DFT results

formula; space group; system; method; remark; result; experiment
defect chalcopyrite Ga2HgSe4; -; ε = +1.5% along [001], all other strain components zero; GGA-PBEsol; -; electron effective mass 0.10 m₀; -
Y4ZrNi25; Cmmm; -; GGA-PBE; -; net magnetization 0.25 μ_B/atom; -
RuSi2; Fm-3m; -; RPBE; -; "DOS near E_F (about ±0.2 eV) 0.789 states/eV per atom; average Fermi velocity 5.363 10⁵ m/s"; -
trigonal ordered Sc0.5In0.5N; P3m1; -; GW (G0W0@PBE); -; computed bandgap energy 2.15 eV; -
Sc5In2N7; C2/m; -0.75% biaxial strain in the (001) plane; r²SCAN; -; "maximum distance from N to its first-shell neighbors 2.331 Å; ε_zz (z normal to the (001) plane) 0.411 %"; -
tetragonal ordered ZrGeSe0.5S0.5; P4mm; -; rSCAN; doubtful: it includes the strain energy of another functional's geometry; E_f -1.23 eV/atom; -
orthorhombic SnMg2O4; Pbam; -; RPBE; -; E_f -2.07 eV/atom; -
trigonal SnO2; P3_121; -; GGA-PBEsol; without LO-TO splitting; highest-frequency Γ mode without LO–TO splitting 752 cm⁻¹; SnO2 (rutile, P42/mnm): highest zone-centre phonon = 779.5 cm⁻¹ (powder, 80 K, Raman spectroscopy)
rhombohedral NiI2; R-3m; under 3 GPa; DFT-LDA; -; "DOS near E_F (about ±0.2 eV) 1.093 states/eV per atom; average Fermi velocity 2.866 10⁵ m/s; spin polarization ratio near the Fermi energy 3.17 %; maximum atom-resolved spin moment 0.799 Bohr magnetons"; NiI2 (R-3m) at ambient pressure: ordered moment = 1.6 μB (for Ni, at 4.2 K)
La2O3; P6/mmm; started as P-62m; AM05; doubtful: it includes the strain energy of another functional's geometry; relative energy E_rel (reference: P-3m1 structure) 220.3 meV atom⁻¹; -
orthorhombic Au7Pd; Cmmm; -3% axial strain in the [100] direction; WC; -; average volume per atom 17.0 Å3/atom; -
Ag5Cl4Br; C2/m; +1.5% biaxial strain in the (001) plane; GGA-PBEsol; -; "cell length a 13.05 Å; cell parameter along the b axis 3.951 Å; c 9.284 Å; density 6.061 g/cc; mean distance to the closest neighbouring atom 2.693 Å; shortest Br–neighbor distance in the first coordination shell 2.767 Å"; -
CoFe; R-3m; -; PET-OMat-S (machine-learned potential); -; relative energy E_rel (reference: C2/m structure) 77.70 meV atom⁻¹; -
orthorhombic ordered Mg0.5Cd0.5Se0.25Te0.75; Amm2; -1% axial strain in the [001] direction; HSE; -; computed bandgap energy 1.96 eV; -
tetragonal ordered Ta0.5Nb0.5C; P4/mmm; biaxial ε_∥ = +2%, (110) plane; revPBE; -; "DOS near E_F (about ±0.2 eV) 0.345 states/eV per atom; average Fermi velocity 8.412 10⁵ m/s"; -
hexagonal MoP; P-6m2; +0.8% axial strain in the [0001] direction; GGA-PBEsol; -; average volume per atom 14.2 Å3/atom; unstrained MoP (P-6m2): volume = 14.35 Å³/atom (diffraction)
rhombohedral TaBiBa2O6; -; biaxial ε_∥ = +2.4%, (10-10) plane; GGA-PBEsol; doubtful: the cells may differ in a second way, such as a distortion that only some of them made, so their differences needn't come from the stated change; computed smallest direct gap 2.337 eV; TaBiBa2O6 (R-3): band gap = 3.2 eV (film, 40 nm, optical absorption)
tetragonal Fe2BaAs2; -; biaxial ε_∥ = +2%, (001) plane; GGA-PBEsol; -; average volume per atom 19.1 Å3/atom; unstrained Fe2BaAs2 (I4/mmm): volume = 20.43 Å³/atom (293 K, diffraction)
hexagonal Ni6SiGe2; P-6; -; GGA-PBEsol; -; computed bandgap energy 0.00 eV; -
hexagonal TaP; P-6m2; -; SCAN; -; average volume per atom 15.6 Å3/atom; -
MnBr2; -; isolated sheet; PBEsol+U; -; ionization potential 6.67 eV; -
tetragonal ordered PbZr0.5Ti0.5O3; P4mm; -; HSE; -; computed bandgap energy 3.69 eV; -
tetragonal AlCoLa2O6; P4/mmm; -; PET-OMat-S (machine-learned potential); -; "c44 113.8 GPa; ν_VRH 0.237; speed of sound (longitudinal, polycrystalline) 6.903 km/s; S-wave velocity of the polycrystalline material 4.053 km/s; elastic Debye temperature θ_D 599.7 K"; -
rhombohedral FeMnC2O6; R-3; -; PBEsol+U; -; net magnetization 0.10 μ_B/atom; -